{"formula": "Sc", "sg": "Fm-3m", "xc": "r²SCAN", "bulk modulus [GPa]": 51, "experimental value": "Sc (α, close-packed hexagonal, P63/mmc): bulk modulus = 56.6 GPa (300 K)"}
{"formula": "Ni", "xc": "SevenNet-l3i5 (machine-learned potential)", "bulk modulus [GPa]": 216, "experimental value": "bulk modulus = 186 GPa"}
{"formula": "rock-salt AlN", "case": "lattice fixed to that of TiN", "xc": "MACE-MPA-0 (machine-learned potential)", "bulk modulus [GPa]": 140, "experimental value": "unstrained AlN (rocksalt, Fm-3m): bulk modulus = 221 GPa"}
{"formula": "B2 NiGa", "sg": "Pm-3m", "xc": "MACE-MPA-0 (machine-learned potential)", "bulk modulus [GPa]": 154}
{"formula": "CoAuNi2Ge4", "sg": "Pm", "xc": "MACE-MPA-0 (machine-learned potential)", "bulk modulus [GPa]": 112}
{"formula": "rock-salt KCl", "sg": "Fm-3m", "xc": "GGA-PBE", "bulk modulus [GPa]": 16, "experimental value": "bulk modulus = 17.4 GPa (ultrasonic)"}
{"formula": "WMoP2As2", "sg": "Cm", "xc": "PET-OMAD-S (machine-learned potential)", "bulk modulus [GPa]": 169}
{"formula": "TiMoCo2Si2", "sg": "P21/m", "xc": "PET-OMat-S (machine-learned potential)", "bulk modulus [GPa]": 206}
{"formula": "In4PSb3", "sg": "Amm2", "xc": "PET-OMat-S (machine-learned potential)", "bulk modulus [GPa]": 41}
{"formula": "V3MoNi8", "sg": "C2/m", "xc": "MACE-MPA-0 (machine-learned potential)", "bulk modulus [GPa]": 223}
{"formula": "rock-salt ScS", "sg": "Fm-3m", "xc": "GGA-PBEsol", "bulk modulus [GPa]": 112}
{"formula": "BAlSb2", "sg": "R3m", "xc": "LDA", "bulk modulus [GPa]": 71}
{"formula": "Cs4KF5", "sg": "C2/m", "xc": "SevenNet-l3i5 (machine-learned potential)", "bulk modulus [GPa]": 20}
{"formula": "In2AlBi3", "sg": "P3m1", "xc": "MACE-MPA-0 (machine-learned potential)", "bulk modulus [GPa]": 34}
{"formula": "Ru2GeSi", "sg": "Pmc21", "xc": "MACE-MPA-0 (machine-learned potential)", "bulk modulus [GPa]": 194}
{"formula": "Sn2Si3Ge5", "sg": "Imm2", "xc": "SevenNet-0 (machine-learned potential)", "bulk modulus [GPa]": 54}
{"formula": "Ga5AlAs6", "sg": "C222", "xc": "GFN1-xTB (tight binding)", "bulk modulus [GPa]": 52}
{"formula": "ZrHfN2", "sg": "P4/mmm", "xc": "GGA-PBE", "bulk modulus [GPa]": 260}
{"formula": "PtPdCl8", "sg": "Imm2", "xc": "RPBE", "bulk modulus [GPa]": 22}
{"formula": "In2AlPAs2", "sg": "I-4m2", "case": "lattice fixed to that of In2GaPAs2", "xc": "GGA-PBE", "bulk modulus [GPa]": 56}
{"formula": "L12 Pd3Fe", "xc": "PET-OMat-S (machine-learned potential)", "bulk modulus [GPa]": 145, "experimental value": "bulk modulus = 183 GPa (atomically ordered cubic (Cu3Au type), high-pressure powder neutron diffraction)"}
{"formula": "CsAuC2N2", "sg": "R-3", "xc": "SevenNet-0 (machine-learned potential)", "bulk modulus [GPa]": 12}
{"formula": "ZrC", "sg": "Fm-3m", "case": "lattice fixed to that of TiC", "xc": "revPBE", "bulk modulus [GPa]": 524, "experimental value": "unstrained ZrC (NaCl type, Fm-3m): bulk modulus = 227.9 GPa"}
{"formula": "Ga5P3As2", "sg": "R3m", "xc": "PET-MAD-S 1.6 (machine-learned potential)", "bulk modulus [GPa]": 72}